[SevenNet-0+D3(BJ) (machine-learned potential)] NaH₄PO₅ in P2₁/m, #11: formation energy = -1.69 eV per atom [measured: NaH4PO5 (Pna21): formation enthalpy = -438.1 kcal/mol (298 K)]
[PBEsol] SnSi₂Ge₃ in P3m1, #156, neutral Sn monovacancy, supercell size: 24 atoms: mean outward shift of the defect site's first shell of neighbours = -0.412 Å, largest shift of a host atom = 0.616 Å
[PBEsol] CsKMnH₆ in F-43m, #216, neutral H monovacancy, supercell size: 36 atoms: net spin moment of the cell = 13 μB, largest spin moment on one atom = 3.499 μB
[PBEsol] CoNi₃O₆ in R3, #146: density of states within about 0.4 eV of the Fermi level = 0.587 states/eV per atom, spin polarisation near the Fermi level = 26.83 %, largest spin moment on one atom = 0.915 μB
[r²SCAN] In4GaAs2Sb3 in Cm: lattice constant a = 7.715 Å, lattice constant b = 4.454 Å, lattice constant c = 18.37 Å
[LDA] Ca₂Si₂P₃Br₃ in Cm, #8: theoretical band gap = 0.00 eV
[PET-OMat-S (machine-learned potential)] germanium carbide in P-6m2, #187, neutral interstitial Ge, Ge-rich case, periodic cell with 36 atoms: formation energy = 6.67 eV
[PBEsol] NaLiAl2O4 in C2/m, (010) surface, 5.7 Å film: ionization potential = 5.59 eV
[PBEsol] YPtSn in F-43m: bulk modulus = 104 GPa
[MACE-MPA-0+D3(BJ) (machine-learned potential)] YGa₂Sc₉N₁₂ in C2/m, #12: volume = 11.2 Å³ per atom
[PET-MAD-S 1.6 (machine-learned potential)] Zn₃SeTe₂ in P3m1, #156: elastic constant C44 = 23.27 GPa, Poisson's ratio (Hill average) = 0.281, longitudinal speed of sound in a polycrystal = 3.914 km/s, transverse speed of sound in a polycrystal = 2.160 km/s, elastic Debye temperature = 240.2 K
[r²SCAN] FeB-type HfSi in Pnma, (001) surface, 10.4 Å film: work function = 4.08 eV
[PBE] MgZnGe2O6 in C2/c: density = 4.719 g/cm³, mean distance to the nearest neighbour = 1.819 Å, lattice constant a = 9.896 Å, lattice constant b = 9.201 Å, lattice constant c = 5.273 Å, β of the conventional cell = 104.0 °
[PBEsol] Ta₄VC₅ in Immm, #71: formation energy = -0.62 eV per atom
[r²SCAN] VWN2 in Pmm2: density of states within about 0.4 eV of the Fermi level = 0.445 states/eV per atom
[PBE] NbZr₂TiSi₄ in Pm, #6: density = 5.485 g/cm³, mean distance to the nearest neighbour = 2.548 Å, lattice constant a = 6.797 Å, lattice constant b = 3.749 Å, lattice constant c = 10.35 Å, β of the conventional cell = 90.06 °
[PBEsol] Ca₃La₃CdPb in R-3m, #166: density = 5.686 g/cm³, mean distance to the nearest neighbour = 3.476 Å, lattice constant a = 6.953 Å, lattice constant c = 17.92 Å, mean distance from Pb to its 12 nearest neighbours = 3.538 Å, mean distance from Cd to its 12 nearest neighbours = 3.538 Å
[HSE06] KLaTiO4 in P4/nmm, (100) surface, 5.7 Å film: theoretical smallest direct gap = 4.047 eV [measured: bulk KLaTiO4 (P4/nmm): band gap = 4.09 eV (powder)]
[optB88-vdW] AlIn₃N₄ in P-43m, #215: shear modulus (Hill average) = 58.66 GPa, Young's modulus (Hill average) = 153.1 GPa, energy of mixing from AlN and InN in the F-43m structure = 43.42 meV/atom, Poisson's ratio (Hill average) = 0.304, Vickers hardness (empirical estimate) = 8.858 GPa, longitudinal speed of sound in a polycrystal = 5.893 km/s
[MACE-MPA-0 (machine-learned potential)] PdPtGeSi in Pmn2₁, #31: bulk modulus = 143 GPa
[PBE+D3(BJ)] BiSbS₃ in C2/m, #12, 2D sheet, 2-layer-thick film: mean electron effective mass = 0.15 electron masses
[PBEsol] MoIr₃ in Pm-3m, #221, neutral Ir monovacancy, supercell size: 32 atoms: density of states within about 0.4 eV of the Fermi level = 0.769 states/eV per atom
[r²SCAN] YAlO3 in R-3c, (11-20) surface, 10.5 Å film: electron affinity = 2.05 eV
[PBE+D3(BJ)] Zn₂PI in R3m, #160, 2D sheet, 2-layer-thick film: mean distance to the nearest neighbour = 2.406 Å, height between the outermost atoms = 10.94 Å, mean spacing of the layers = 7.122 Å